Simulation summary

1. Be3 O4 Zn1 (I-42m): HSE06 calculated bandgap 6.37 eV
2. Co1 Ge1 Mn1 (P63mc): r2SCAN mass density 8.05 g/cm3, ΔE vs. competing phases 66 meV/atom, cohesive energy of the solid 4.12 eV per atom, D(EF) 0.35 per eV per atom
3. C2 Mo1 Nb1 (R-3m): r2SCAN B0 332 GPa
4. zavaritskite (bismuthyl fluoride): r2SCAN calculated bandgap 3.07 eV [observed: band gap = 3.64 eV (optical gap)]
5. Ge1 In2 Se4 (40-1) surface (C2/m): r²SCAN+rVV10 surface energy 0.36 J m⁻²
6. Ni3 Sc3 Y2 (Pbcm): r2SCAN ΔEf -0.29 eV per atom
7. Ba2 Cu2 O10 Pt1 Sr1 Y2 (C2/m): G0W0@HSE06 minimum spin-conserving direct band gap (HSE06+G0W0) 4.47 eV, CBM exchange splitting (G0W0, HSE06 starting point) 0.00 eV, Eg (G0W0/HSE06) 4.34 eV, valence band edge spin splitting (HSE06+G0W0) 0.00 eV
8. ZnGaPO (Pca21): r²SCAN+rVV10 cell volume per atom 15.5 Å³/atom
9. Ge1 Se6 Y2 Zr1 (Fdd2): HSE06+D3 cell volume per atom 25.5 Å³/atom
10. iron(III) phosphate (C2): r²SCAN+U maximum atomic magnetic moment μ_max 3.39 μ_B, saturation magnetisation μ_0M_s 0.00 T, energy advantage of parallel spin alignment over the best alternative arrangement -8.3 meV per magnetic atom [observed: FePO4 (Pnma): ordered moment = 4.15 μB (for Fe, at 2 K, by neutron diffraction, on a powder)]
11. Cu1 Pt1 S2 (P6222): r²SCAN+rVV10 ΔEf -0.19 eV per atom
12. thorium(IV) carbide (011) surface (Cmcm): r2SCAN surface energy 0.95 J m⁻²
13. VAsO4F (P212121): r²SCAN+U+rVV10 cell volume per atom 14.4 Å³/atom
14. Al2NbO5 (P-1): r²SCAN+rVV10 mass density 4.37 g/cm3, ΔE vs. competing phases 55 meV/atom, cohesive energy of the solid 6.68 eV per atom
15. Pd5 S1 V1 (P4/mmm), double counting: fixed, bands: pbesol, kelvin: 600: PBEsol+DMFT at 600 K with a fixed double counting smaller of the magnetic-ion shares of the valence and conduction band edge states in DMFT, taken as 0 when no gap exists or a wide band sets it 0.00 %
16. Hf3Co4Al (P4/mmm): r2SCAN modulus of rigidity (G) 89 GPa, tensile modulus 225 GPa